Crystal & Symmetry & System & Method & Remark & Result & experimental value \\
\hline
YCuTe2 & Pnma & - & DFT-HSE06 & - & calculated Eg 1.21 eV & YCuTe2 (low-temperature trigonal, P-3m1): band gap = 0.6 eV (ceramic) \\
ThNi4In & F-43m & (110) surface & RPBE & - & RPBE adsorption energy of O -0.74 eV & - \\
Ca₂O(OH)₂ & R3̄m & - & r2SCAN+rVV10 & - & density 2.74 g/cm3; energy of cohesion 4.91 eV atom⁻¹ & - \\
sodium-doped SnSe with a dopant concentration of 10^19.08 cm⁻³, grown at 570 °C and anion share 1 & - & - & HSE (33% exact exchange) defect energies in mass action & in holes, at the solubility limit & log₁₀(doping limit/cm⁻³) 19.82 & - \\
ThOSe & P4/nmm & (001) surface & HSE06, with the vacuum from r2SCAN+rVV10 & - & IP (HSE06) 6.45 eV; depth of the HSE06 conduction band edge below the vacuum level at the most stable surface 4.87 eV & - \\
hexagonal 4H-SiC with Al at a doping level of 10^20.4 cm⁻³ (growth conditions: 2100 °C, anion share 0.8) & - & - & HSE06 defect energies in mass action & - & log10 p (cm^-3) 19.54; solid solubility as log10(atoms/cm³) 20.16; dopant supersaturation 0.218 eV & - \\
Cs3NaMo2O8 & P-3m1 & - & DFT-r2SCAN & - & electronic contribution to the dielectric constant from r2SCAN 2.75 & - \\
Cs₂NaAlCl₆ & Fm3̄m & - & r2SCAN+rVV10 & - & density 3.33 g/cm3; energy relative to competing phases -9 meV per atom; energy of cohesion 3.61 eV atom⁻¹ & - \\